Q: What does MACE-MPA-0 (machine-learned potential) give for GeNi₄Si₃Zr₃ (space group Imm2) (-3% biaxial strain parallel to (001), zero out-of-plane strain)?
A: The energy relative to the unstrained cell is 34.96 meV/atom and the mean in-plane stress, positive in tension is -13.73 GPa.

Q: What does r2SCAN+D3(BJ) give for AuCoCl3 (space group Cmc21) (on the lattice of AgCoCl3)?
A: The mean distance to the nearest neighbour is 2.282 Å and the mean distance from the Au site to its 5 nearest neighbours is 2.821 Å.

Q: What does PBEsol give for C₃GaNb₄ (space group P6₃/mmc)?
A: The volume is 12.6 Å³/atom.

Q: What does PBEsol give for C₃P₂V₅ (space group R3̄m) (at the lattice parameters of Ti₅C₃P₂)?
A: The density of states within about 0.2 eV of the Fermi level is 0.735 states/eV per atom.

Q: What does r2SCAN give for Ge₂Hf₂V (space group P4/mbm)?
A: The formation energy is -0.64 eV/atom.

Task: estimate the HSE06 result for γ′-trinickel aluminide (space group Pm3̄m) (+1% (001) biaxial strain).
Answer: net magnetic moment 0.30 μB/atom
In the lab, unstrained Ni3Al (L12, Pm-3m) shows a saturation moment per atom of 0.0575 μB.

Task: estimate the r2SCAN result for AlC₂GeMo₄ (space group P6̄m2).
Answer: bulk modulus 210 GPa

Task: estimate the PET-OMat-S (machine-learned potential) result for Al₃Cr₂Mn₄ (space group P3̄m1).
Answer: volume 12.0 Å³/atom

Q: What does BEEF-vdW give for BiSe₃Te (space group P2₁/m) (pressure: 2 GPa)?
A: The density of states within about 0.2 eV of the Fermi level is 0.367 states/eV per atom.

Task: estimate the PBEsol result for H₆NaPbRh (space group F4̄3m).
Answer: hole mass (harmonic mean over directions) 0.961 m_e

Task: estimate the PET-MAD-S 1.6+D3(BJ) (machine-learned potential) result for C6Cl6 (space group P21/c).
Answer: bulk modulus 11 GPa
In the lab, it shows a bulk modulus of 8.4 GPa (experimental value quoted from Vaidya and Kennedy 1971).

Task: estimate the PBEsol result for Rh5Ge (space group C2/m) (+3% biaxial strain in the (001) plane, other dimensions held).
Answer: density of states within about 0.2 eV of the Fermi level 1.298 states/eV per atom, energy relative to the unstrained cell 41.68 meV/atom and mean in-plane stress, positive in tension 15.17 GPa

Q: What does r2SCAN give for SrPbSn2O6 (space group I-42m) (-1.5% biaxial strain in the (100) plane)?
A: The mean electron effective mass is 0.39 m_e.

Q: What does r2SCAN give for AlCu₂Rh (space group Pmm2)?
A: The elastic Debye temperature is 421.7 K.

Q: What does LDA give for Co₂Cu₃Pt₃ (space group Pm)?
A: The net magnetic moment is 0.50 μB/atom.

Q: What does rev-vdW-DF2 give for I₆MgSr₂ (space group C2/m)?
A: The formation energy is -1.79 eV/atom.